Calculated properties

tetragonal Ti$_{6}$ZnSn [P4/mmm, no. 123], biaxially strained by +1.5% in the (001) plane by r2SCAN -> a 5.866 Å, unit cell dimension c 3.998 Å, mass per unit volume 5.689 g/cm3, mean nearest-neighbour (NN) spacing 2.858 Å, minimum first-shell distance around Ti 2.835 Å, largest Ti–ligand distance in the first coordination shell 3.023 Å
trigonal TaMoSi$_{2}$C$_{4}$ [P3m1, no. 156], P3m1 atomic arrangement with 30% mixed pairs by HSE06 -> electronic density of states near the Fermi level (within about 0.4 eV) 0.288 states/eV per atom
orthorhombic HfTa$_{2}$C [Cmcm, no. 63] by SevenNet-l3i5 (machine-learned potential) -> E$_{form}$ -0.25 eV per atom
C14 YOs2 [P63/mmc], +2.4% biaxial strain in the (0001) plane by PET-OMAD-S (machine-learned potential) -> volume per atom 17.8 Å3/atom
orthorhombic Mg$_{3}$TeSe$_{2}$ [Immm, no. 71], biaxially strained by -2% in the (010) plane by r2SCAN -> m$_{h}$* (harmonic average over directions) 0.445 mₑ, energy difference ΔE with respect to the unstrained lattice 7.697 meV/atom, avg. in-plane stress (+ = tension) -2.874 GPa
tetragonal Nb$_{4}$Sn$_{4}$BiSb$_{3}$ [I4mm, no. 107] by PET-OMat-S (machine-learned potential) -> volume per atom 22.6 Å3/atom
pyrite-type ruthenium dioxide by MACE-MPA-0 (machine-learned potential) -> bulk modulus K 285 GPa; vs lab value: bulk modulus 399 GPa (cubic Pa-3)
Pd2Si [P63/mmc], on the lattice of Co2Si by PBEsol -> electronic density of states near the Fermi level (within about 0.2 eV) 0.314 states/eV per atom
tetragonal NaCa$_{2}$GaO$_{4}$ [I-42m, no. 121] by MACE-MPA-0 (machine-learned potential) (remark: doubtful: it relaxed to a cell whose proportions differ from the given one's by over 8%) -> E$_{form}$ -2.46 eV per atom
Ti4InSn [P-6m2] by LAK -> volume per atom 19.0 Å3/atom
trigonal Pd$_{4}$In$_{3}$Sn$_{2}$Sb [P3m1, no. 156] by revTPSS -> electronic density of states near the Fermi level (within about 0.2 eV) 0.348 states/eV per atom
monoclinic potassium tetratitanate [C2/m, no. 12] by HSE06 -> a 18.55 Å, lattice parameter b 3.765 Å, unit cell dimension c 12.01 Å, mass per unit volume 3.427 g/cm3, mean nearest-neighbour (NN) spacing 1.937 Å, cell angle beta (conventional cell) 107.0 degrees; vs lab value: a = 18.25, b = 3.79, c = 12.01 Å (on the paper's own axes)
rhombohedral Sm$_{6}$TaO$_{12}$ [R-3, no. 148] by r2SCAN -> E$_{form}$ -3.46 eV per atom
orthorhombic selenium dioxide [Pmc2$_{1}$, no. 26], biaxially strained by -2% in the (010) plane by GAM -> m$_{h}$* (harmonic average over directions) 1.886 mₑ, median optical transition energy E$_{med}$ 6.969 eV
tetragonal MnFeIr$_{2}$Co$_{2}$Pb$_{2}$ [P-4m2, no. 115] by BEEF-vdW -> net magnetic moment μ 1.37 μ_B/atom
Tl-2212 (Ba$_{2}$CaCu$_{2}$Tl$_{2}$O$_{8}$), uniaxial [100] strain of +2.4% by r2SCAN -> electronic density of states near the Fermi level (within about 0.4 eV) 0.139 states/eV per atom, energy difference ΔE with respect to the unstrained lattice 2.925 meV/atom, uniaxial stress σ (positive in tension) 2.892 GPa
orthorhombic Al$_{5}$As$_{3}$Se$_{3}$ [Pmm2, no. 25], at 1.5 GPa by HSE06 -> volume per atom 23.4 Å3/atom
monoclinic Cr$_{2}$CdC [Cm, no. 8], collinear up-up-down state by rVV10 (remark: doubtful: it includes the strain energy of another functional's geometry) -> relative energy (ferromagnetic start = 0) 0.019 meV per Cr atom
Ba2SbTaO6 [R-3], at 6 GPa by r2SCAN -> a 5.962 Å, unit cell dimension c 14.37 Å, mass per unit volume 7.585 g/cm3, mean nearest-neighbour (NN) spacing 2.154 Å, ⟨d⟩ from the Sb site to its 6 NNs 2.247 Å
tetragonal MgV$_{2}$O$_{4}$ [I4$_{1}$/amd, no. 141], at 2.5 GPa by r2SCAN -> a 5.833 Å, unit cell dimension c 8.544 Å, mass per unit volume 4.345 g/cm3, mean nearest-neighbour (NN) spacing 1.956 Å, minimum first-shell distance around O 1.939 Å, largest O–ligand distance in the first coordination shell 2.043 Å; vs lab value: MgV2O4 (magnesiocoulsonite, spinel, Fd-3m) at ambient pressure: density 4.31 g/cm³ (natural mineral)
orthorhombic Cs$_{2}$K$_{4}$I$_{5}$Br [Amm2, no. 38], sheared by +5.4% between the [001] and [010] axes by HSE06 -> calculated direct band gap 4.748 eV, m$_{h}$* (harmonic average over directions) 1.230 mₑ, energy difference ΔE with respect to the unstrained lattice 1.273 meV/atom, tangential stress 0.167 GPa
Hf4Si2CP [P-3m1] by PBEsol -> lowest q = 0 optical phonon frequency ν$_{opt}$ (minus sign if imaginary) 66.75 cm⁻¹
rhombohedral Ru$_{2}$RhNi$_{2}$Al$_{5}$ [R-3m, no. 166] by r²SCAN+rVV10 -> electronic density of states near the Fermi level (within about 0.2 eV) 0.346 states/eV per atom
orthorhombic BeAsP [Pna2$_{1}$, no. 33] by mBEEF -> calculated direct band gap 2.043 eV
monoclinic TaHf$_{5}$O$_{12}$ [C2/m, no. 12] by PET-OMat-S (machine-learned potential) -> volume per atom 12.6 Å3/atom
orthorhombic HfO$_{3}$ [Cmcm, no. 63], biaxially strained by -0.5% in the (010) plane by MS0 -> average electron effective mass 0.91 mₑ
tetragonal Be$_{2}$CuScTe$_{4}$ [I-42m, no. 121] by DD-r²SCANH -> calculated bandgap 1.95 eV
cubic LiPt$_{2}$ [Fd-3m, no. 227] by PBEsol -> calculated bandgap 0.00 eV
rhombohedral HgZn$_{3}$STe$_{3}$ [R3m, no. 160], biaxially strained by +0.75% in the (0001) plane by Stillinger-Weber (force field) -> energy difference ΔE with respect to the unstrained lattice 0.968 meV/atom, avg. in-plane stress (+ = tension) 0.736 GPa
Co2CrGaO6 [R3] by HSE03 -> E$_{onset}$ (α = 10 μm⁻¹) 2.672 eV, spectral reflectance at 589 nm 32.29 %, n(589 nm) 3.632, extinction coefficient κ (λ = 589 nm) 0.000, n(193 nm) 2.379, extinction coefficient κ (λ = 193 nm) 1.298
Heusler FeCo$_{2}$Ge, -3% (110) biaxial strain, out-of-plane dimension fixed by r2SCAN -> net magnetic moment μ 1.50 μ_B/atom; vs lab value: unstrained FeCo2Ge (Heusler, Fm-3m): saturation moment per atom 1.48 μB
trigonal Mo$_{3}$VS$_{3}$Se$_{5}$ [P3m1, no. 156] by GAM -> electronic density of states near the Fermi level (within about 0.4 eV) 0.253 states/eV per atom, spin polarization ratio near the Fermi energy -19.98 %, highest spin moment of any atom 1.029 μB